Computed values

Experimentally, SmVO4 (I41/amd) has a volume of 13.89 Å³/atom (diffraction). Calculations on samarium vanadate (SmVO$_{4}$) in I4$_{1}$/amd with PBE+U yield a cell volume per atom of 14.5 Å³/atom. With PET-MAD-S 1.6 (machine-learned potential), we obtain for TaNbCN in Cm (-2.4% uniaxial strain along [100]) a cell volume per atom of 11.1 Å³/atom. With DFT-PBE, we obtain for V$_{2}$Te$_{3}$ in R$\bar{3}$ a cell volume per atom of 25.0 Å³/atom. In the lab, V2Hf (Fd-3m) shows a volume of 16.54 Å³/atom (diffraction). Calculations on C15 V$_{2}$Hf in Fd$\bar{3}$m with DFT-PBE yield a cell volume per atom of 16.4 Å³/atom. With DFT (LDA), we obtain for ZrSi$_{4}$C$_{3}$Ge$_{2}$ in R3m a cell volume per atom of 13.7 Å³/atom. With MEAM (force field), we obtain for Cu$_{3}$Co in Pmmm (+3% biaxial strain parallel to (001)) a cell volume per atom of 12.2 Å³/atom. Calculations on ordered Sc$_{0.5}$Ga$_{0.5}$N in P4/mmm with PET-OMAD-S (machine-learned potential) yield a cell volume per atom of 10.4 Å³/atom. With SevenNet-l3i5 (machine-learned potential), we obtain for Sn$_{2}$Cd$_{2}$S$_{3}$Te in Pmmm (at 2 gigapascals) a cell volume per atom of 23.7 Å³/atom. With PBE+D3(BJ), we obtain for Ca$_{3}$PTaO$_{7}$ in I4mm a cell volume per atom of 13.3 Å³/atom. With PET-OMat-S (machine-learned potential), we obtain for Sc2InGaO6 in R3 (-0.75% biaxial strain in the (0001) plane) a cell volume per atom of 11.7 Å³/atom. With DFT-r2SCAN, we obtain for In$_{3}$P$_{2}$As in Imm2 a cell volume per atom of 26.6 Å³/atom. As measured, unstrained Pd (Fm-3m) has a volume of 14.75 Å³/atom (diffraction). Calculations on dhcp Pd in P63/mmc (+2% biaxial strain in the (0001) plane) with GFN1-xTB (tight binding) yield a cell volume per atom of 16.0 Å³/atom. Calculations on Al$_{2}$Ni$_{9}$Ge in P4/mmm (+1.5% biaxial strain parallel to (100)) with DFT-PBEsol yield a cell volume per atom of 11.0 Å³/atom. Experiment gives KBr (Fm-3m) a volume of 35.94 Å³/atom (diffraction). Calculations on NaCl-type potassium bromide with WC yield a cell volume per atom of 35.6 Å³/atom. Calculations on Sm4Co4Al3Sn in P63mc with DFT-PBE yield a cell volume per atom of 19.7 Å³/atom. With MACE-MPA-0 (machine-learned potential), we obtain for Ti$_{3}$SrBa$_{2}$O$_{9}$ in P3m1 a cell volume per atom of 13.1 Å³/atom. Experiment gives unstrained GaP (F-43m) a volume of 20.24 Å³/atom (diffraction). Calculations on wurtzite GaP in P63mc (+1.6% biaxial strain in the (10-10) plane) with GFN1-xTB (tight binding) yield a cell volume per atom of 23.0 Å³/atom. Calculations on Pt$_{2}$PdCoGe$_{2}$Si$_{2}$ in I4mm (+0.5% biaxial strain parallel to (001)) with PET-OMAD-S (machine-learned potential) yield a cell volume per atom of 14.3 Å³/atom. With MACE-MPA-0+D3(BJ) (machine-learned potential), we obtain for ordered Hf$_{0.5}$Zr$_{0.5}$O$_{2}$ in Pc (-1% uniaxial deformation along [100]) a cell volume per atom of 11.8 Å³/atom. Calculations on Ga2Al3P3As2 in R3m (+2.25% uniaxial strain along [0001]) with MACE-MPA-0 (machine-learned potential) yield a cell volume per atom of 22.1 Å³/atom. Calculations on ZrTa2Nb3N6 in C2/m (at 12 GPa) with DFT-PBEsol yield a cell volume per atom of 10.4 Å³/atom. When Pt (Fm-3m) at ambient pressure is measured, the volume is 15.08 Å³/atom (diffraction). Calculations on Pt in Fm-3m (at 6 GPa) with MEAM (force field) yield a cell volume per atom of 14.7 Å³/atom. Calculations on HfLi$_{8}$O$_{6}$ in R$\bar{3}$ (+1.6% biaxial strain parallel to (0001)) with DFT-PBEsol yield a cell volume per atom of 8.9 Å³/atom. Calculations on Ga2NP in P3m1 with rVV10 yield a cell volume per atom of 16.4 Å³/atom.